Simulation summary

Crystal; Symmetry; Case; Method; Remark; Result; experiment
RhIr3S6; R3, rhombohedral; temperature: 300; r2SCAN meta-GGA; -; "κL along the highest-κ direction at 300 K (r2SCAN, BTE) 25.98 W/(m K); isotropic average of the lattice thermal conductivity tensor at 300 K without isotopic disorder (phonon Boltzmann equation, r2SCAN meta-GGA) 25.11 W/(m K); four-phonon scattering fraction for heat-carrying modes at 300 K from the Boltzmann transport equation with r2SCAN 2.4 %; Λ at κ_cum/κL = 0.5 (r2SCAN phonon BTE, 300 K) 155.5 nm; lattice thermal conductivity along the a axis at 300 K from the Boltzmann transport equation with r2SCAN 24.13 W/(m K); b-axis κl at T = 300 K obtained by solving the BTE with the r²SCAN functional 24.13 W/(m K)"; -
MgSb2Te4; R-3m, rhombohedral; temperature: 300; r2SCAN+rVV10; -; "κL along the highest-κ direction at 300 K (r2SCAN, BTE) 2.02 W/(m K); four-phonon scattering fraction for heat-carrying modes at 300 K from the Boltzmann transport equation with r2SCAN 9.3 %; Λ at κ_cum/κL = 0.5 (r2SCAN phonon BTE, 300 K) 14.0 nm; lattice thermal conductivity along the a axis at 300 K from the Boltzmann transport equation with r2SCAN 2.02 W/(m K); b-axis κl at T = 300 K obtained by solving the BTE with the r²SCAN functional 2.02 W/(m K); κph ∥ c (300 K, BTE, r2SCAN) 0.69 W/(m K)"; -
ZnO; P63mc; -; r2SCAN meta-GGA; -; κL along the highest-κ direction at 300 K (r2SCAN, BTE) 37.46 W/(m K); -
MgAl2SiAs4; Cmcm, orthorhombic; -; r2SCAN meta-GGA; -; κL along the highest-κ direction at 300 K (r2SCAN, BTE) 15.59 W/(m K); -
AuScO2; R-3m; temperature: 300; r2SCAN meta-GGA; -; "κL along the highest-κ direction at 300 K (r2SCAN, BTE) 22.04 W/(m K); isotropic average of the lattice thermal conductivity tensor at 300 K without isotopic disorder (phonon Boltzmann equation, r2SCAN meta-GGA) 17.67 W/(m K); four-phonon scattering fraction for heat-carrying modes at 300 K from the Boltzmann transport equation with r2SCAN 13.8 %; Λ at κ_cum/κL = 0.5 (r2SCAN phonon BTE, 300 K) 42.6 nm; lattice thermal conductivity along the a axis at 300 K from the Boltzmann transport equation with r2SCAN 15.47 W/(m K); b-axis κl at T = 300 K obtained by solving the BTE with the r²SCAN functional 15.47 W/(m K)"; -
Rb2Na2Sn2Sb2BrCl; R3m, rhombohedral; temperature: 300; r2SCAN+rVV10; -; "κL along the highest-κ direction at 300 K (r2SCAN, BTE) 1.05 W/(m K); isotropic average of the lattice thermal conductivity tensor at 300 K without isotopic disorder (phonon Boltzmann equation, r2SCAN meta-GGA) 0.90 W/(m K); four-phonon scattering fraction for heat-carrying modes at 300 K from the Boltzmann transport equation with r2SCAN 13.2 %; Λ at κ_cum/κL = 0.5 (r2SCAN phonon BTE, 300 K) 9.0 nm; lattice thermal conductivity along the a axis at 300 K from the Boltzmann transport equation with r2SCAN 1.05 W/(m K); b-axis κl at T = 300 K obtained by solving the BTE with the r²SCAN functional 1.05 W/(m K)"; -
InN; Pbam; temperature: 300; r2SCAN meta-GGA; without scattering by electrons; "κL along the highest-κ direction at 300 K (r2SCAN, BTE) 75.16 W/(m K); isotropic average of the lattice thermal conductivity tensor at 300 K without isotopic disorder (phonon Boltzmann equation, r2SCAN meta-GGA) 59.90 W/(m K); lattice thermal conductivity along the a axis at 300 K from the Boltzmann transport equation with r2SCAN 48.46 W/(m K); b-axis κl at T = 300 K obtained by solving the BTE with the r²SCAN functional 55.07 W/(m K); κph ∥ c (300 K, BTE, r2SCAN) 75.16 W/(m K)"; InN (P63mc): thermal conductivity = 1.2 W/(cm K), thermal conductivity = 120 W/(m K) (295 K)
RaCu2O4; Cmmm, orthorhombic; temperature: 300; r2SCAN meta-GGA; -; "κL along the highest-κ direction at 300 K (r2SCAN, BTE) 25.76 W/(m K); isotropic average of the lattice thermal conductivity tensor at 300 K without isotopic disorder (phonon Boltzmann equation, r2SCAN meta-GGA) 11.57 W/(m K); four-phonon scattering fraction for heat-carrying modes at 300 K from the Boltzmann transport equation with r2SCAN 11.0 %; Λ at κ_cum/κL = 0.5 (r2SCAN phonon BTE, 300 K) 14.4 nm; lattice thermal conductivity along the a axis at 300 K from the Boltzmann transport equation with r2SCAN 25.76 W/(m K); b-axis κl at T = 300 K obtained by solving the BTE with the r²SCAN functional 3.66 W/(m K)"; -
AlGe2Si2As; P3m1, trigonal; temperature: 300; r2SCAN meta-GGA; -; "κL along the highest-κ direction at 300 K (r2SCAN, BTE) 97.38 W/(m K); isotropic average of the lattice thermal conductivity tensor at 300 K without isotopic disorder (phonon Boltzmann equation, r2SCAN meta-GGA) 115.48 W/(m K); four-phonon scattering fraction for heat-carrying modes at 300 K from the Boltzmann transport equation with r2SCAN 12.5 %; Λ at κ_cum/κL = 0.5 (r2SCAN phonon BTE, 300 K) 557.1 nm; lattice thermal conductivity along the a axis at 300 K from the Boltzmann transport equation with r2SCAN 97.38 W/(m K); b-axis κl at T = 300 K obtained by solving the BTE with the r²SCAN functional 97.38 W/(m K)"; -
Re2SiO6; P-31m, trigonal; temperature: 300; r2SCAN meta-GGA; -; "κL along the highest-κ direction at 300 K (r2SCAN, BTE) 60.78 W/(m K); isotropic average of the lattice thermal conductivity tensor at 300 K without isotopic disorder (phonon Boltzmann equation, r2SCAN meta-GGA) 59.28 W/(m K); four-phonon scattering fraction for heat-carrying modes at 300 K from the Boltzmann transport equation with r2SCAN 1.0 %; Λ at κ_cum/κL = 0.5 (r2SCAN phonon BTE, 300 K) 239.8 nm; lattice thermal conductivity along the a axis at 300 K from the Boltzmann transport equation with r2SCAN 60.78 W/(m K); b-axis κl at T = 300 K obtained by solving the BTE with the r²SCAN functional 60.78 W/(m K)"; -
Li2MgNbO2F3; Imm2; temperature: 300; r2SCAN meta-GGA; -; "κL along the highest-κ direction at 300 K (r2SCAN, BTE) 7.88 W/(m K); isotropic average of the lattice thermal conductivity tensor at 300 K without isotopic disorder (phonon Boltzmann equation, r2SCAN meta-GGA) 4.82 W/(m K); four-phonon scattering fraction for heat-carrying modes at 300 K from the Boltzmann transport equation with r2SCAN 22.6 %; Λ at κ_cum/κL = 0.5 (r2SCAN phonon BTE, 300 K) 7.4 nm; lattice thermal conductivity along the a axis at 300 K from the Boltzmann transport equation with r2SCAN 7.88 W/(m K); b-axis κl at T = 300 K obtained by solving the BTE with the r²SCAN functional 1.63 W/(m K)"; -
SrLaAgTe3; Pnma, orthorhombic; temperature: 300; r2SCAN+rVV10; -; "κL along the highest-κ direction at 300 K (r2SCAN, BTE) 1.47 W/(m K); isotropic average of the lattice thermal conductivity tensor at 300 K without isotopic disorder (phonon Boltzmann equation, r2SCAN meta-GGA) 1.05 W/(m K); four-phonon scattering fraction for heat-carrying modes at 300 K from the Boltzmann transport equation with r2SCAN 9.0 %; Λ at κ_cum/κL = 0.5 (r2SCAN phonon BTE, 300 K) 17.5 nm; lattice thermal conductivity along the a axis at 300 K from the Boltzmann transport equation with r2SCAN 0.94 W/(m K); b-axis κl at T = 300 K obtained by solving the BTE with the r²SCAN functional 1.47 W/(m K)"; -
Y5Ni4AuSnSb4; I-4; temperature: 300; r2SCAN meta-GGA; -; "κL along the highest-κ direction at 300 K (r2SCAN, BTE) 3.48 W/(m K); isotropic average of the lattice thermal conductivity tensor at 300 K without isotopic disorder (phonon Boltzmann equation, r2SCAN meta-GGA) 3.11 W/(m K); four-phonon scattering fraction for heat-carrying modes at 300 K from the Boltzmann transport equation with r2SCAN 5.0 %; Λ at κ_cum/κL = 0.5 (r2SCAN phonon BTE, 300 K) 36.9 nm; lattice thermal conductivity along the a axis at 300 K from the Boltzmann transport equation with r2SCAN 2.88 W/(m K); b-axis κl at T = 300 K obtained by solving the BTE with the r²SCAN functional 2.88 W/(m K)"; -
ZrRhAs; F-43m, cubic; temperature: 300; r2SCAN meta-GGA; -; "κL along the highest-κ direction at 300 K (r2SCAN, BTE) 23.17 W/(m K); isotropic average of the lattice thermal conductivity tensor at 300 K without isotopic disorder (phonon Boltzmann equation, r2SCAN meta-GGA) 23.67 W/(m K); four-phonon scattering fraction for heat-carrying modes at 300 K from the Boltzmann transport equation with r2SCAN 6.7 %; Λ at κ_cum/κL = 0.5 (r2SCAN phonon BTE, 300 K) 44.9 nm; lattice thermal conductivity along the a axis at 300 K from the Boltzmann transport equation with r2SCAN 23.17 W/(m K); b-axis κl at T = 300 K obtained by solving the BTE with the r²SCAN functional 23.17 W/(m K)"; -
pre-perovskite PbTiO3; I4/m, tetragonal; -; r2SCAN meta-GGA; -; κL along the highest-κ direction at 300 K (r2SCAN, BTE) 3.04 W/(m K); -
Cu2HgSiSe4; I-42m, tetragonal; temperature: 300; r2SCAN meta-GGA; -; "κL along the highest-κ direction at 300 K (r2SCAN, BTE) 1.46 W/(m K); isotropic average of the lattice thermal conductivity tensor at 300 K without isotopic disorder (phonon Boltzmann equation, r2SCAN meta-GGA) 1.37 W/(m K); four-phonon scattering fraction for heat-carrying modes at 300 K from the Boltzmann transport equation with r2SCAN 27.0 %; Λ at κ_cum/κL = 0.5 (r2SCAN phonon BTE, 300 K) 50.0 nm; lattice thermal conductivity along the a axis at 300 K from the Boltzmann transport equation with r2SCAN 1.46 W/(m K); b-axis κl at T = 300 K obtained by solving the BTE with the r²SCAN functional 1.46 W/(m K)"; -
chalcopyrite MgGeP2; -; temperature: 300; r2SCAN meta-GGA; -; "κL along the highest-κ direction at 300 K (r2SCAN, BTE) 25.87 W/(m K); isotropic average of the lattice thermal conductivity tensor at 300 K without isotopic disorder (phonon Boltzmann equation, r2SCAN meta-GGA) 25.00 W/(m K); four-phonon scattering fraction for heat-carrying modes at 300 K from the Boltzmann transport equation with r2SCAN 6.4 %; Λ at κ_cum/κL = 0.5 (r2SCAN phonon BTE, 300 K) 198.0 nm; lattice thermal conductivity along the a axis at 300 K from the Boltzmann transport equation with r2SCAN 22.57 W/(m K); b-axis κl at T = 300 K obtained by solving the BTE with the r²SCAN functional 22.57 W/(m K)"; -
CaNiCo2O6; C2/m, monoclinic; temperature: 300; r2SCAN+rVV10; -; "κL along the highest-κ direction at 300 K (r2SCAN, BTE) 44.55 W/(m K); isotropic average of the lattice thermal conductivity tensor at 300 K without isotopic disorder (phonon Boltzmann equation, r2SCAN meta-GGA) 31.62 W/(m K); four-phonon scattering fraction for heat-carrying modes at 300 K from the Boltzmann transport equation with r2SCAN 4.7 %; Λ at κ_cum/κL = 0.5 (r2SCAN phonon BTE, 300 K) 38.2 nm; lattice thermal conductivity along the a axis at 300 K from the Boltzmann transport equation with r2SCAN 44.55 W/(m K); b-axis κl at T = 300 K obtained by solving the BTE with the r²SCAN functional 39.70 W/(m K)"; -
RaSrCu4O8; Cmmm, orthorhombic; temperature: 300; r2SCAN meta-GGA; -; "κL along the highest-κ direction at 300 K (r2SCAN, BTE) 26.43 W/(m K); isotropic average of the lattice thermal conductivity tensor at 300 K without isotopic disorder (phonon Boltzmann equation, r2SCAN meta-GGA) 10.93 W/(m K); four-phonon scattering fraction for heat-carrying modes at 300 K from the Boltzmann transport equation with r2SCAN 10.7 %; Λ at κ_cum/κL = 0.5 (r2SCAN phonon BTE, 300 K) 14.4 nm; lattice thermal conductivity along the a axis at 300 K from the Boltzmann transport equation with r2SCAN 26.43 W/(m K); b-axis κl at T = 300 K obtained by solving the BTE with the r²SCAN functional 3.35 W/(m K)"; -
HfSnO4; P2/c, monoclinic; -; r2SCAN meta-GGA; -; κL along the highest-κ direction at 300 K (r2SCAN, BTE) 18.18 W/(m K); -
ordered Cd0.5Zn0.5Sb; P21/c, monoclinic; -; r2SCAN meta-GGA; -; "κL along the highest-κ direction at 300 K (r2SCAN, BTE) 1.30 W/(m K); isotropic average of the lattice thermal conductivity tensor at 300 K without isotopic disorder (phonon Boltzmann equation, r2SCAN meta-GGA) 1.19 W/(m K); four-phonon scattering fraction for heat-carrying modes at 300 K from the Boltzmann transport equation with r2SCAN 14.0 %; Λ at κ_cum/κL = 0.5 (r2SCAN phonon BTE, 300 K) 72.4 nm; lattice thermal conductivity along the a axis at 300 K from the Boltzmann transport equation with r2SCAN 1.23 W/(m K); b-axis κl at T = 300 K obtained by solving the BTE with the r²SCAN functional 1.30 W/(m K)"; -
Cs3TaTe4; Pnma, orthorhombic; temperature: 300; r2SCAN+rVV10; -; "κL along the highest-κ direction at 300 K (r2SCAN, BTE) 0.18 W/(m K); isotropic average of the lattice thermal conductivity tensor at 300 K without isotopic disorder (phonon Boltzmann equation, r2SCAN meta-GGA) 0.17 W/(m K); four-phonon scattering fraction for heat-carrying modes at 300 K from the Boltzmann transport equation with r2SCAN 25.4 %; Λ at κ_cum/κL = 0.5 (r2SCAN phonon BTE, 300 K) 2.2 nm; lattice thermal conductivity along the a axis at 300 K from the Boltzmann transport equation with r2SCAN 0.16 W/(m K); b-axis κl at T = 300 K obtained by solving the BTE with the r²SCAN functional 0.18 W/(m K)"; -
CdAl2SiN4; Pmn21; temperature: 300; r2SCAN+rVV10; -; "κL along the highest-κ direction at 300 K (r2SCAN, BTE) 61.42 W/(m K); isotropic average of the lattice thermal conductivity tensor at 300 K without isotopic disorder (phonon Boltzmann equation, r2SCAN meta-GGA) 55.72 W/(m K); four-phonon scattering fraction for heat-carrying modes at 300 K from the Boltzmann transport equation with r2SCAN 3.2 %; Λ at κ_cum/κL = 0.5 (r2SCAN phonon BTE, 300 K) 801.6 nm; lattice thermal conductivity along the a axis at 300 K from the Boltzmann transport equation with r2SCAN 54.74 W/(m K); b-axis κl at T = 300 K obtained by solving the BTE with the r²SCAN functional 46.51 W/(m K)"; -
Rb6BaPb8O12; R3, rhombohedral; temperature: 300; r2SCAN meta-GGA; -; "κL along the highest-κ direction at 300 K (r2SCAN, BTE) 0.85 W/(m K); isotropic average of the lattice thermal conductivity tensor at 300 K without isotopic disorder (phonon Boltzmann equation, r2SCAN meta-GGA) 0.83 W/(m K); four-phonon scattering fraction for heat-carrying modes at 300 K from the Boltzmann transport equation with r2SCAN 9.5 %; Λ at κ_cum/κL = 0.5 (r2SCAN phonon BTE, 300 K) 34.4 nm; lattice thermal conductivity along the a axis at 300 K from the Boltzmann transport equation with r2SCAN 0.85 W/(m K); b-axis κl at T = 300 K obtained by solving the BTE with the r²SCAN functional 0.85 W/(m K)"; -
Cs2NaP3O9; P213, cubic; temperature: 300; r2SCAN meta-GGA; -; "κL along the highest-κ direction at 300 K (r2SCAN, BTE) 0.39 W/(m K); isotropic average of the lattice thermal conductivity tensor at 300 K without isotopic disorder (phonon Boltzmann equation, r2SCAN meta-GGA) 0.39 W/(m K); four-phonon scattering fraction for heat-carrying modes at 300 K from the Boltzmann transport equation with r2SCAN 16.0 %; Λ at κ_cum/κL = 0.5 (r2SCAN phonon BTE, 300 K) 11.3 nm; lattice thermal conductivity along the a axis at 300 K from the Boltzmann transport equation with r2SCAN 0.39 W/(m K); b-axis κl at T = 300 K obtained by solving the BTE with the r²SCAN functional 0.39 W/(m K)"; -
Cu2MnS2; C2; temperature: 300; r2SCAN meta-GGA; without scattering by spins; "κL along the highest-κ direction at 300 K (r2SCAN, BTE) 1.30 W/(m K); isotropic average of the lattice thermal conductivity tensor at 300 K without isotopic disorder (phonon Boltzmann equation, r2SCAN meta-GGA) 1.18 W/(m K); lattice thermal conductivity along the a axis at 300 K from the Boltzmann transport equation with r2SCAN 1.29 W/(m K); b-axis κl at T = 300 K obtained by solving the BTE with the r²SCAN functional 1.30 W/(m K); κph ∥ c (300 K, BTE, r2SCAN) 0.93 W/(m K)"; -
stannite Cu2CdSiTe4; -; -; r2SCAN+rVV10; -; κL along the highest-κ direction at 300 K (r2SCAN, BTE) 5.40 W/(m K); -
RbMoSbO6; Ima2; temperature: 300; r2SCAN meta-GGA; -; "κL along the highest-κ direction at 300 K (r2SCAN, BTE) 2.31 W/(m K); isotropic average of the lattice thermal conductivity tensor at 300 K without isotopic disorder (phonon Boltzmann equation, r2SCAN meta-GGA) 1.96 W/(m K); four-phonon scattering fraction for heat-carrying modes at 300 K from the Boltzmann transport equation with r2SCAN 12.0 %; Λ at κ_cum/κL = 0.5 (r2SCAN phonon BTE, 300 K) 3.2 nm; lattice thermal conductivity along the a axis at 300 K from the Boltzmann transport equation with r2SCAN 2.31 W/(m K); b-axis κl at T = 300 K obtained by solving the BTE with the r²SCAN functional 1.83 W/(m K)"; -
BaNd2PdO5; P4/mbm; -; r2SCAN meta-GGA; -; κL along the highest-κ direction at 300 K (r2SCAN, BTE) 3.22 W/(m K); -
HfTeO5; C2/c, monoclinic; -; r2SCAN meta-GGA; -; κL along the highest-κ direction at 300 K (r2SCAN, BTE) 20.04 W/(m K); -
Au3ScO6; P-1, triclinic; temperature: 300; r2SCAN meta-GGA; -; "κL along the highest-κ direction at 300 K (r2SCAN, BTE) 15.44 W/(m K); isotropic average of the lattice thermal conductivity tensor at 300 K without isotopic disorder (phonon Boltzmann equation, r2SCAN meta-GGA) 10.34 W/(m K); four-phonon scattering fraction for heat-carrying modes at 300 K from the Boltzmann transport equation with r2SCAN 10.5 %; Λ at κ_cum/κL = 0.5 (r2SCAN phonon BTE, 300 K) 37.8 nm; lattice thermal conductivity along the a axis at 300 K from the Boltzmann transport equation with r2SCAN 8.28 W/(m K); b-axis κl at T = 300 K obtained by solving the BTE with the r²SCAN functional 11.90 W/(m K)"; -
Lu2O2Se; P63/mmc, hexagonal; temperature: 300; r2SCAN+rVV10; -; "κL along the highest-κ direction at 300 K (r2SCAN, BTE) 17.61 W/(m K); isotropic average of the lattice thermal conductivity tensor at 300 K without isotopic disorder (phonon Boltzmann equation, r2SCAN meta-GGA) 15.72 W/(m K); four-phonon scattering fraction for heat-carrying modes at 300 K from the Boltzmann transport equation with r2SCAN 4.5 %; Λ at κ_cum/κL = 0.5 (r2SCAN phonon BTE, 300 K) 45.4 nm; lattice thermal conductivity along the a axis at 300 K from the Boltzmann transport equation with r2SCAN 17.61 W/(m K); b-axis κl at T = 300 K obtained by solving the BTE with the r²SCAN functional 17.61 W/(m K)"; -